Calculated properties

| Compound | Symmetry | System | Theory | Remark | Result | measured |
|---|---|---|---|---|---|---|
| Nb3Ru5Co4 | No. 47 | - | r2SCAN meta-GGA | - | Debye temperature derived from elastic moduli 496.7 K | - |
| A15 V3Si | - | - | r2SCAN meta-GGA | - | Poisson's ratio (Voigt–Reuss–Hill average) 0.427; polycrystalline longitudinal sound velocity 6.512 km s⁻¹; aggregate shear-wave velocity VS 2.320 km s⁻¹; Debye temperature derived from elastic moduli 335.2 K | Poisson's ratio 0.298, longitudinal speed of sound 7.116 km/s (ultrasonic), transverse speed of sound 3.819 km/s (ultrasonic), Debye temperature 420 K (A15, approximate) |
| BaMnWO6 | No. 149 | - | DSH | - | maximum site-projected spin moment 3.310 μ_B | - |
| 4H-ZnS | - | +0.5% biaxial strain in the (11-20) plane | DFT (PBEsol) | - | mean atomic volume 19 A^3/atom | unstrained ZnS (4-layer polytype, P63mc): volume 19.81 Å³/atom (diffraction) |
| WPd2Ag | No. 123 | at 16 GPa | r2SCAN meta-GGA | - | density of states N(E) averaged over approximately EF ± 0.2 eV 0.855 states/eV per atom; average Fermi velocity 4.139 10⁵ m/s | - |
| CCl3F3Si | No. 12 | +2.4% uniaxial strain along [100], other dimensions held | vdW-DF-C09 | - | calculated band gap 6.3 eV | - |
| ordered In0.5Al0.5Se | No. 122 | at 1 GPa | HSE06 hybrid DFT | - | change in cell volume -3.985 % | - |
| 1T-SiTe2 | No. 164 | - | r²SCAN+D3(BJ) | - | a 3.779 Å; c lattice constant 6.736 Å; crystal density 5.647 g cm⁻³; mean nearest-neighbor separation 2.709 Å; shortest Si nearest-neighbour distance 2.709 Å; distance from silicon to the furthest atom in its first coordination sphere 2.709 Å | SiTe2 (phase not stated): density 4.39 g/cm³ |
| CrB-type VB | Cmcm | - | DFT (PBEsol) | - | density of states N(E) averaged over approximately EF ± 0.2 eV 0.304 states/eV per atom; average Fermi velocity 4.055 10⁵ m/s | - |
| W3ReS8 | No. 187 | - | rev-vdW-DF2 | - | mean atomic volume 18 A^3/atom | - |
| Y2AsSb | R-3m | - | GAM | - | mean atomic volume 28 A^3/atom | - |
| Fe3Cu5 | No. 10 | at 8 GPa | DFT (PBEsol) | doubtful | mean atomic volume 11 A^3/atom | - |
| Sr2UZnO6 | Fm-3m | - | SevenNet-l3i5 (machine-learned potential) | - | lowest zone-centre optic mode frequency (negative when imaginary) -161.1 1/cm | - |
| Sc2Au2Zn3 | C2/m | -1.2% biaxial strain in the (100) plane | r2SCAN meta-GGA | - | mean atomic volume 17 A^3/atom | - |
| β-SnS | Cmcm | -1% biaxial strain in the (010) plane | MACE-MPA-0 (machine-learned potential) | - | E(ε) − E(0) 1.449 meV atom⁻¹; mean biaxial stress (tension positive) -0.911 GPa | - |
| CSe2 | Pna21 | - | r²SCAN+rVV10 | - | calculated minimum direct energy gap 2.495 eV | - |